First-principles data

Within HSE06+D3, cubic GeF<sub>4</sub> [I-43m] (under 4 GPa pressure) is found to have a theoretical lowest direct bandgap of 8.125 eV.
Within HSE06, orthorhombic ordered Si<sub>0.25</sub>Ge<sub>0.75</sub> [Cmcm] is found to have a theoretical lowest direct bandgap of 0.934 eV.
hexagonal TiSiC<sub>2</sub> [P6<sub>3</sub>mc] (biaxial ε<sub>∥</sub> = -1.5%, (10-10) plane) was studied in DD-r2SCANH, where its theoretical lowest direct bandgap equals 1.551 eV.
Experimentally, unstrained ZnSnO3 (R-3) has an optical gap of 3.7 eV (at an unstated temperature, by optical absorption). ilmenite-type ZnSnO3 [R-3] (+3% biaxial strain in the (0001) plane, other dimensions held) was studied in HSE06, where its theoretical lowest direct bandgap equals 3.046 eV.